With revPBE0, we obtain for SrPdH6 [R-3m, rhombohedral] (ε = -2.25% along [0001], all other strain components zero) a computed Eg (direct) of 4.162 eV. With HISS+SOC, we obtain for Cd4ZnS4Se [R3m, rhombohedral] a computed Eg (direct) of 2.448 eV. Calculations on K2NaInI4 [P2/m, monoclinic] (under uniaxial strain of +1.5% in the [010] direction) with HSE06 hybrid DFT yield a computed Eg (direct) of 3.563 eV. With rVV10, we obtain for Zr2SnPtS8 [P3m1, trigonal] (fixed Ti2SnPtS8 cell) a computed Eg (direct) of 1.122 eV. With r2SCAN+SOC, we obtain for Hf3SnO8 [P-43m] a computed Eg (direct) of 4.702 eV. Calculations on Al2SiS [I-42d, tetragonal] with PBE0 yield a computed Eg (direct) of 2.818 eV. Calculations on CdN6 [C2, monoclinic] (under uniaxial strain of -2.4% in the [100] direction) with r2SCAN meta-GGA yield a computed Eg (direct) of 2.739 eV. With DD-RSH-CAM, we obtain for Hf2TiS6 [P-3m1, trigonal] (-2% equibiaxial strain in (0001)) a computed Eg (direct) of 1.616 eV. Calculations on W2CrSe4Te2 [P3m1, trigonal] with DFT-LDA (remark: not the ground state; doubtful) yield a computed Eg (direct) of 0.704 eV. Calculations on CdPbSSe [R3m, rhombohedral] with HSE06 hybrid DFT yield a computed Eg (direct) of 1.987 eV. With HISS+SOC, we obtain for Rb2TlI3 [Immm] (+1.5% biaxial strain in the (001) plane) a computed Eg (direct) of 3.840 eV, an E(ε) − E(0) of 1.315 meV atom⁻¹ and an average in-plane stress (σxx + σyy)/2 (tensile > 0) of 0.285 GPa. When Hf3S5Se (alloy, P-3m1) is measured, the band gap is 1.73 eV (300 K, optical absorption edge). Calculations on Hf3S5Se [R3] with HSE06+D3(BJ) yield a computed Eg (direct) of 2.210 eV, a directionally averaged hole effective mass (harmonic mean) of 0.572 m0, an isotropic shear modulus μ (Hill approximation) of 32.53 GPa, a Young's modulus E in the Hill approximation of 78.66 GPa, a C11 of 153.2 GPa and a C12 of 27.46 GPa. With HSE06 hybrid DFT, we obtain for InGaAl2P3As [Cm, monoclinic] a computed Eg (direct) of 2.321 eV. With HSE12, we obtain for TiAsH [F-43m, cubic] (remark: doubtful) a computed Eg (direct) of 0.498 eV. Calculations on Al2NP [Pmc2_1, orthorhombic] (at 4 gigapascals) with DFT-LDA yield a computed Eg (direct) of 0.728 eV. Calculations on Sr2PdSe [R-3m, rhombohedral] with r2SCAN meta-GGA yield a computed Eg (direct) of 0.901 eV.